PBEsol run on SrB2ZrS3O3 in P1 finished: lowest optical phonon at the zone centre (negative if imaginary) = 83.16 cm⁻¹, mean electronic relative permittivity = 5.193, long-wavelength refractive index (mean over directions) = 2.279
r2SCAN run on Co5Al4Pb in P4/mmm finished: lowest optical phonon at the zone centre (negative if imaginary) = 35.93 cm⁻¹
PBEsol run on rhombohedral LaAlO3 in R-3c, +2% uniaxial strain along [11-20] finished: lowest optical phonon at the zone centre (negative if imaginary) = 64.85 cm⁻¹, mean lattice thermal conductivity at 300 K = 9.409 W/(m K), mean lattice thermal conductivity at 300 K with a single isotope of each element = 9.416 W/(m K); vs lab value: unstrained LaAlO3 (R-3c): thermal conductivity 9 W/(m K) (295 K)
PET-OMAD-S (machine-learned potential) run on Si4Ge3Sn in Cm, -3% equibiaxial strain in (001) finished: lowest optical phonon at the zone centre (negative if imaginary) = 19.46 cm⁻¹